Computed values

(11-20)-oriented Ba3Sn2 surface (#148) by r²SCAN => work function 2.1 eV
Fe3Ga2Si4 (#63) by r²SCAN => volumetric mass density 6.31 g/cc, energy above the convex hull of competing phases 90 meV/atom, atomisation energy per atom 4.40 eV/atom, DOS at the Fermi level 0.20 per eV per atom
CdZr4N3 (#194) by r²SCAN => shear modulus of elasticity 91 GPa, Young's modulus 232 GPa
PZT 50/50 (#107) by HSE06 with spin-orbit coupling => bandgap calculated using HSE06 with SOC 3.11 eV, spin splitting at the top of the valence band with the HSE06 hybrid functional 12 meV, VBM k-linear spin-splitting strength (HSE06+SOC) 0.41 eV Å, HSE06 Rashba fraction of the VBM spin texture 84 %, HSE06 share of the spin texture along one axis near the VBM 87 %, overall single-axis fraction of the VBM spin texture (HSE06) 50 %
(310)-oriented InGa2N3 surface (#36) by r2SCAN+rVV10 => surface energy 1.9 J/m²
CoSc8Al7F48 (#148) by PBE0 => computed energy band gap 5.1 eV
AgMg2GaTe4 (I-42m) by the Wannier-Mott model (on r2SCAN's masses and permittivity) (remark: by the Wannier-Mott model) => computed exciton binding energy included in the optical gap 0.04 eV
Li4Ni3Sn3Sb2O16 (Cm) by r2SCAN+U => bulk modulus K 134 GPa
GdRhTe (#216) by r2SCAN+rVV10 => volumetric mass density 9.32 g/cc, energy above the convex hull of competing phases -54 meV/atom, atomisation energy per atom 5.42 eV/atom
Gd2Zn (I4/mmm) by r²SCAN => volumetric mass density 7.89 g/cc, energy above the convex hull of competing phases -3 meV/atom, atomisation energy per atom 3.42 eV/atom, DOS at the Fermi level 0.77 per eV per atom
Sr5Bi3O (I4/mcm) by r²SCAN => volume 34 Å³/atom
Mg16Cr7AsN24 (#6) by HSE06 => computed energy band gap 1.8 eV
Zr3N2 (#167) by GGA-PBEsol => ΔE_f -1.6 eV/atom
AgMgGaSe3 (#21) by HSE06 => ΔE_f -0.8 eV/atom
(11-21)-oriented NdPdZn surface (#189) by RPBE => E_ad of H using RPBE -0.43 eV
Ag3GeP7 (#11) by HSE06 => HSE06 hole complexity factor 2.2, m_h* in the lightest direction (HSE06) 0.36 m_0, maximum effective mass of holes over all directions with the HSE06 hybrid functional 1.07 m_0, min[E_VB1(k) − E_VB2(k)] for the top two valence bands near the VBM (HSE06) 0.12 eV, assured HSE06 complexity factor for holes 2.2, assured hole DOS mass m_dh calculated with the HSE06 hybrid functional 1.00 m_0
Gd2ZrO5 (#63) by an estimate of Ce³⁺'s light (PBEsol ΔSCF and a learned potential's force constants, scaled to measurement) => predicted energy of the 5d–4f luminescence of Ce³⁺ 3.11 eV
Pd5Hg3 (Cmmm), (221) surface by r²SCAN => H adsorption energy (r2SCAN) -0.64 eV, S adsorption energy (r2SCAN) -1.297 eV, E_ads(H) − E_ads(S) (r2SCAN) 0.66 eV
(001)-oriented Y3IrO surface (#63) by r2SCAN+rVV10 => work function 2.9 eV
LiPbInO4 (Imma) by r2SCAN+rVV10 => ΔE_f -1.6 eV/atom
(001)-oriented FeZn2 surface (#63) by r²SCAN => work function 4.6 eV
(010)-oriented ZrSnTe4 surface (#36) by r2SCAN+rVV10 => depth of the conduction band minimum below the vacuum level in semilocal DFT 4.22 eV, ionization potential (semilocal DFT) 4.57 eV
(0001)-oriented Mn3Ir surface (#194) by r²SCAN => work function 4.6 eV
Al2CS (#164) by HSE06 => volume 17 Å³/atom